{"formula": "ordered Sc0.75In0.25N", "sg": "R-3m, #166", "xc": "PBE", "calculated direct band gap [eV]": 1.657}
{"formula": "CuPt-ordered Ga0.5Al0.5As(11-20)", "case": "8.0 Å film", "xc": "LDA", "calculated direct band gap [eV]": 1.488}
{"formula": "HfSSe", "sg": "Cm", "xc": "r2SCAN+D3(BJ)", "calculated direct band gap [eV]": 1.000}
{"formula": "1T-SnSSe", "case": "two-dimensional crystal, 4 layers", "xc": "LDA", "calculated direct band gap [eV]": 0.849}
{"formula": "HgZn4Se4Te", "sg": "Imm2", "case": "(100) surface, 4.2 Å film", "xc": "PBE", "calculated direct band gap [eV]": 1.665}
{"formula": "ordered AlP0.2As0.6Sb0.2(11-20)", "sg": "R3m, #160", "case": "4.0 Å film", "xc": "r²SCAN", "calculated direct band gap [eV]": 2.284}
{"formula": "YAgTe2(100)", "sg": "P-421m, #113", "case": "13.8 Å film", "xc": "r²SCAN", "calculated direct band gap [eV]": 1.131}
{"formula": "BiSbTe3", "sg": "P2/m, #10", "case": "two-dimensional crystal, 1 layer", "xc": "HSE06", "calculated direct band gap [eV]": 1.361}
{"formula": "CuPt-ordered GaInAs2", "sg": "R3m", "case": "(11-20) surface, 8.3 Å film", "xc": "HSE06", "calculated direct band gap [eV]": 1.699, "measured": "bulk Ga0.5In0.5As (alloy, F-43m): band gap = 0.75 eV"}
{"formula": "B2CS(11-20)", "sg": "R3m, #160", "case": "8.7 Å film", "xc": "HSE06@PBE", "calculated direct band gap [eV]": 1.928}
{"formula": "GaAlO3", "sg": "R3c", "case": "(11-20) surface, 4.9 Å film", "xc": "HSE06@PBE", "calculated direct band gap [eV]": 3.709, "measured": "GaAlO3 (alloy, R-3c): band gap = 6.45 eV (film, XPS energy-loss onset)"}
{"formula": "Sn2Si3CGe4", "sg": "Cm", "case": "(010) surface, 3.9 Å film", "xc": "PBE", "calculated direct band gap [eV]": 0.794}
{"formula": "cubic barium chloride(111)", "case": "12.8 Å film", "xc": "PBEsol", "calculated direct band gap [eV]": 5.597}
{"formula": "AlAs (aluminum arsenide)", "case": "(110) thin film, about 12 Å thick", "xc": "PBEsol", "calculated direct band gap [eV]": 1.590}
{"formula": "ordered Sc0.5Ga0.5N(11-20)", "sg": "P3m1, #156", "case": "10.2 Å film", "xc": "HSE06", "calculated direct band gap [eV]": 2.902}
{"formula": "titanium dioxide-II(001)", "sg": "Pbcn, #60", "case": "12.2 Å film", "xc": "HSE06", "calculated direct band gap [eV]": 3.941, "measured": "bulk TiO2 (anatase, I41/amd): smallest direct gap = 3.5 eV"}
{"formula": "theta-alumina(100)", "case": "22.7 Å film", "xc": "HSE06@PBE", "calculated direct band gap [eV]": 6.551, "measured": "bulk Al2O3 (α, R-3c): band gap = 8.7 eV (single crystal)"}
{"formula": "Al2PAs", "sg": "R3m", "xc": "PBE+D3", "calculated direct band gap [eV]": 2.203}
{"formula": "ScInN2", "sg": "C2/m", "xc": "PBE", "calculated direct band gap [eV]": 1.476}
{"formula": "chalcopyrite cadmium tin arsenide", "xc": "HSE06+D3(BJ)", "calculated direct band gap [eV]": 0.235, "measured": "band gap = 0.26 eV (chalcopyrite, 0 K)"}
{"formula": "AlB2P2Sb", "sg": "P3m1", "case": "(11-20) surface, 7.2 Å film", "xc": "rSCAN", "calculated direct band gap [eV]": 0.825}
{"formula": "SnPb2SeTe2", "sg": "P-3m1, #164", "xc": "HSE06", "calculated direct band gap [eV]": 0.608}
{"formula": "Na2ZnGeO4", "sg": "C2/m, #12", "xc": "HSE06@PBE", "calculated direct band gap [eV]": 3.642}
{"formula": "ordered Ge0.5Si0.5O2(110)", "sg": "C2221, #20", "case": "5.1 Å film", "xc": "HSE06@PBE", "calculated direct band gap [eV]": 6.173}
{"formula": "Sb2Te3 (antimony telluride)", "sg": "R-3m, #166", "case": "two-dimensional crystal, 3 layers", "xc": "HSE06", "calculated direct band gap [eV]": 0.435}
{"formula": "In2PAs", "sg": "I-42d", "xc": "HSE06@PBE", "calculated direct band gap [eV]": 0.798}
{"formula": "InGaPSb", "sg": "P3m1", "case": "(11-20) surface, 8.4 Å film", "xc": "PBEsol", "calculated direct band gap [eV]": 1.230}
{"formula": "cubic Ag2O", "sg": "Pn-3m", "case": "(111) surface, 8.1 Å film", "xc": "LDA", "calculated direct band gap [eV]": 0.555, "measured": "bulk Ag2O (Pn-3m): band gap = 1.2 eV (300 K)"}
{"formula": "MoSeTe", "sg": "P-3m1, #164", "xc": "HSE06@PBE", "calculated direct band gap [eV]": 1.764}
{"formula": "ordered W0.5Mo0.5S2", "sg": "Pmma, #51", "xc": "HSE06@PBE", "calculated direct band gap [eV]": 1.950, "measured": "W0.5Mo0.5S2 (alloy, P63/mmc): smallest direct gap = 1.86 eV (300 K, A exciton transition energy, exciton binding not added)"}
{"formula": "zinc-blende CdS", "sg": "F-43m", "xc": "r²SCAN", "calculated direct band gap [eV]": 1.493, "measured": "band gap = 2.5 eV (cubic, 298 K)"}
{"formula": "ordered ZnS0.5Te0.5", "sg": "R3m, #160", "xc": "HSE06@PBE", "calculated direct band gap [eV]": 1.136}